Simulation summary

Si3Bi4 (space group P-43m) by DFT-PBEsol → lowest ω_opt(Γ) (< 0 if imaginary) 36.85 cm-1
Ni3Co4Al (space group P4/mmm) by MS0 → formation energy per atom -0.25 eV atom⁻¹
TiNi (space group P4/nmm) by PET-OMat-S (machine-learned potential) → volume per atom 13.6 Å^3/atom; vs experiment: TiNi (P21/m): volume = 13.73 Å³/atom (diffraction)
Pb2ScNbO6 (space group C2/m) by MACE-MPA-0 (machine-learned potential) → lowest ω_opt(Γ) (< 0 if imaginary) -54.99 cm-1
Ba2GaO3Br (space group P4/nmm), at 9 GPa by DFT-PBEsol → calculated smallest direct gap 2.447 eV
Ti3Co13 (space group P-6m2), at 16 GPa by DFT-r2SCAN (remark: doubtful) → volume per atom 10.6 Å^3/atom
Al7PAs2Sb4 (space group R3m), at 6 GPa by DFT-PBEsol → conduction-band effective mass 0.33 m_e
ZrSnPt3Se10 (space group P3m1), +0.8% biaxial strain in the (0001) plane by GFN1-xTB (tight binding) (remark: doubtful: it relaxed to a cell whose proportions differ from the given one's by over 8%) → volume per atom 20.1 Å^3/atom
NaNbWO6 (space group P-421m) by DFT-r2SCAN → strong-absorption onset (α = 10 μm⁻¹) 3.538 eV, reflectivity at 589 nm 17.42 %, n at 589 nm 2.433, k (589 nm) 0.000, n at 193 nm 1.322, k (193 nm) 0.955
Cd3Zn5Se4Te4 (space group R3m), -0.75% uniaxial strain along [0001] by DFT-r2SCAN → volume per atom 27.8 Å^3/atom
Pd7Cu (space group Fm-3m) by DFT-PBEsol → average DOS within approximately ±0.2 eV of the Fermi level 1.641 states/eV per atom, Hill-averaged shear modulus G_H 57.96 GPa, Young's modulus (Voigt–Reuss–Hill average) 158.5 GPa, C11 243.7 GPa, C12 176.3 GPa, C44 83.29 GPa
Ac2CrAlO6 (space group P4/mmm) by CHGNet 0.3.0 (machine-learned potential) (remark: not the ground state; without LO-TO splitting) → highest Γ-point phonon frequency 650 cm-1